ordered Sn$_{0.5}$Si$_{0.5}$O$_2$ in Cmmm, #65, (010) surface plane, 6.4 Å thin film | GGA-PBE (remark: doubtful: it includes the strain energy of another functional's geometry) | surface energy: 0.88 J/m2
YAlO$_3$ (yttrium monoaluminate) in R32, #155, aluminum-site tin (Sn$_\text{Al}$), site fraction 1/8 | r²SCAN | a: 5.414 Å | lattice parameter c: 13.76 Å | avg. dopant–NN distance (6 neighbors): 2.223 Å | relative change in mean atomic volume: 2.385 %
diamond (carbon), (110) surface plane, H-terminated 3.8 Å slab | r²SCAN+D3(BJ)-ATM | computed band gap: 3.20 eV [expt.: bulk C (diamond, Fd-3m): band gap 5.5 eV]
ZnCdIn$_4$O$_8$ in F$\bar{4}$3m, #216 | GGA-PBEsol | incompressibility: 141 GPa
InGaPAs in P1, #1, neutral phosphorus-site vacancy (V$_\text{P}$) (site 1 of 3), 24-site supercell, all Δμ = 0 relative to the elemental phases | GGA-PBE (remark: doubtful) | defect formation energy: 2.14 eV
MgZn3S3Se in R3m, Ga substituting for Zn (next to 4 S), 1 in 12 | GGA-PBEsol | energy of substitution: 1.41 eV
Cu$_2$ZrP$_2$ in P$\bar{3}$m1, #164, (0001) surface plane, 12.2 Å thin film | PET-MAD-S 1.6 (machine-learned potential) | surface energy: 0.83 J/m2
γ-YPS in P2$_1$/c, #14, (010) surface plane, 5.4 Å thin film | LDA | VBM depth below vacuum: 6.43 eV
CoAl$_2$ in P$\bar{3}$m1, #164 | r²SCAN (remark: doubtful: it includes the strain energy of another functional's geometry) | heat of formation: -0.18 eV atom⁻¹
Ti$_2$NbMoN$_4$ in P$\bar{3}$m1, #164 | AM05 | N(E) within ~0.4 eV of E$_F$: 0.580 states/eV per atom
VFeCoGe in F$\bar{4}$3m, #216, vanadium-site tantalum (Ta$_\text{V}$), site fraction 1/8 | GGA-PBE | N(E) within ~0.4 eV of E$_F$: 0.676 states/eV per atom | total spin moment m$_s$ of the cell: 15.76 μB | largest on-site spin moment: 1.148 μB
rock-salt zinc monoxide | GGA-PBEsol | atomic volume: 9.8 A^3/atom [expt.: ZnO (P63mc): volume 11.90 Å³/atom (298 K, diffraction)]
CoSn2 in I4/mcm, (101) surface, 8.2 Å film | GGA-PBE | N(E) within ~0.2 eV of E$_F$: 0.704 states/eV per atom
Hf2ZrC3 in P-3m1, (10-10) surface, 11.3 Å film | GGA-PBEsol | surface energy: 4.19 J/m2
ordered Mg$_{0.875}$Zn$_{0.125}$S in P3m1, #156 | GGA-PBE | density ρ: 2.251 g/cc | average nearest-neighbour interatomic distance: 2.430 Å | a: 8.048 Å | lattice parameter c: 6.470 Å | mean nearest-neighbour (NN) distance of zinc for a coordination number of 4: 2.386 Å | mean nearest-neighbour (NN) distance of magnesium for a coordination number of 4: 2.462 Å
PdSe$_2$ (palladium diselenide) in Pa$\bar{3}$, #205, (010) surface plane, 9.4 Å thin film | GGA-PBE | E$_{vac}$ − E$_F$: 4.81 eV [expt.: PdSe2 (puckered pentagonal layered, Pbca): work function 4.88 eV (film, 20 layers, Kelvin probe force microscopy)]
tetragonal scheelite BiVO4 in I41/a | GGA-PBE | computed direct band gap: 2.168 eV
fcc cobalt metal, (111) surface plane, 6.1 Å thin film | GGA-PBE (remark: doubtful) | magnetic moment per atom: 1.66 μ_B/atom
InGaAs2 in P3m1 | HSE | computed maximum gap around the Fermi energy: 0.563 eV | computed energy gap between occupied and unoccupied states: 0.563 eV [expt.: Ga0.5In0.5As (alloy, F-43m): band gap 0.72 eV (polycrystal, 300 K, direct, n = 5e16 to 2.5e18 cm-3, photoconductivity)]
Ga4AlSb5 in R3m, (11-20) surface, 4.3 Å film | PBE0 | electron affinity χ: 3.28 eV
B2 MnPd in Pm-3m, neutral Mn vacancy, 32-atom cell, Mn-rich | GGA-PBEsol | defect formation energy: 0.89 eV
Nb$_3$Mo$_4$ in C2/m, #12, (100) surface plane, 10.1 Å thin film | GGA-PBE | average nearest-neighbour interatomic distance: 2.678 Å | height difference between the highest and lowest nuclei in the film: 8.904 Å | shortest interatomic distance: 2.615 Å
Hf2TiIrSi4 in Pm, Zr substituting for Hf (site 1 of 2), 25% Zr | LDA | N(E) within ~0.4 eV of E$_F$: 0.485 states/eV per atom
NbWMo in Fmm2, (010) surface, 9.0 Å film | r²SCAN | N(E) within ~0.2 eV of E$_F$: 0.698 states/eV per atom
LaSi$_2$TaO$_8$ in I$\bar{4}$m2, #119 | SevenNet-l3i5 (machine-learned potential) | atomic volume: 12.0 A^3/atom
GeBiSbTe4 in P2/m | LDA (remark: doubtful: it includes the strain energy of another functional's geometry) | heat of formation: -0.14 eV atom⁻¹
NbMoSe$_4$ in Cm, #8, ultrathin sheet, 2-layer-thick film | r²SCAN+D3(BJ)-ATM | E$_{vac}$ − E$_F$: 5.68 eV
IrSi in P213, (001) surface, 4.7 Å film | LDA (remark: doubtful: it includes the strain energy of another functional's geometry) | surface energy: 1.91 J/m2
LiO (dilithium peroxide) in P$\bar{6}$2m, #189, neutral lithium-site vacancy (V$_\text{Li}$) (site 1 of 2), 36-atom cell, Li-rich growth conditions | PET-OMat-S+D3(BJ) (machine-learned potential) | defect formation energy: 3.67 eV
Ti$_3$WTe$_6$S$_2$, ultrathin sheet | WC (remark: doubtful: the smearing may have much effect on the result) | largest on-site spin moment: 0.000 μB
GaP (gallium monophosphide), (110) slab, ≈10-Å-thick layer | GGA-PBE | electron affinity χ: 4.36 eV
In$_2$GaAs$_3$ in P3m1, #156, (11$\bar{2}$0) surface plane, 6.4 Å thin film | r²SCAN | VBM depth below vacuum: 5.19 eV